DFT results

CdSbP in C2 by r²SCAN+rVV10 → volume 26.3 Å³/atom
Sc2TeS2 in Fddd by r2SCAN → volume 24.4 Å³/atom
Al1 K1 O3 Rb2 in C2/m by r²SCAN+rVV10 → volume 18.3 Å³/atom
double perovskite Sr2DyRuO6 by r²SCAN+rVV10 → volume 13.6 Å³/atom
Br2 F2 Os1 in Cmmm by r²SCAN+rVV10 → volume 19.6 Å³/atom
C4 N4 Te1 in P212121 by r²SCAN+rVV10 → volume 15.8 Å³/atom [lab value: volume = 16.72 Å³/atom (173 K, diffraction)]
Cd1 Hg1 S1 Se1 in R3m by r²SCAN+rVV10 → volume 27.0 Å³/atom
NbNi4As2 in P42/mnm by r2SCAN → volume 12.7 Å³/atom
GdCd3 in P63/mmc by r2SCAN → volume 23.6 Å³/atom
Ge1 S3 Y4 in R-3m by r2SCAN → volume 22.4 Å³/atom
Lu1 O9 Sb3 in Cc by r²SCAN+rVV10 → volume 13.2 Å³/atom
Ir1 Ni1 Si1 in Pnma by r2SCAN → volume 12.2 Å³/atom
MgCoGe2O6 in C2/c by r²SCAN+U → volume 11.0 Å³/atom
Ir5 Sn7 in I4mm by r2SCAN → volume 19.9 Å³/atom
Ag1 Cu1 Se2 in C2/m by r²SCAN+rVV10 → volume 19.9 Å³/atom
Cd1 Mg1 S4 Zn2 in I-42m by r2SCAN → volume 21.7 Å³/atom
C1 Hf1 Zr1 in C2/m by PBEsol → volume 16.3 Å³/atom
B2 Mg1 O6 Zr1 in R-3 by r2SCAN → volume 9.9 Å³/atom
Fe4 Mn1 Ti1 in P3m1 by r2SCAN → volume 12.8 Å³/atom
Ge2 Rh3 Zr1 in P21/m by r2SCAN → volume 15.4 Å³/atom
O8 Sr1 V4 in P21/c by r²SCAN+U → volume 11.2 Å³/atom
Ag2 Br3 Rb1 in Cmcm by r²SCAN+rVV10 → volume 31.5 Å³/atom
Ru2 Si1 in Pnma by r2SCAN → volume 13.0 Å³/atom
I6 Na2 Rb1 Y1 in R3 by r²SCAN+rVV10 → volume 41.4 Å³/atom
NiAs-type manganese antimonide by r2SCAN → volume 21.6 Å³/atom [lab value: volume = 21.26 Å³/atom (diffraction)]
half-Heusler hafnium nickel tin in F-43m by HSE06+D3 → volume 17.9 Å³/atom [lab value: volume = 18.76 Å³/atom (diffraction)]
Fe1 Ge1 Ta1 in Pnma by PBEsol → volume 13.7 Å³/atom
thorium monosilicide (ThSi) in Pnma by r2SCAN → volume 24.4 Å³/atom [lab value: volume = 24.08 Å³/atom (diffraction)]
Ge2 Ir1 Y2 in C2/m by r2SCAN → volume 20.7 Å³/atom
potassium hexaboride (KB6) in Pm-3m by r2SCAN → volume 10.7 Å³/atom
sodium niobate (NaNbO3) in R3c by r2SCAN → volume 12.0 Å³/atom [lab value: volume = 11.93 Å³/atom (84 K, diffraction)]
Hf2 N4 Zr1 in Cmcm by r²SCAN+rVV10 → volume 11.9 Å³/atom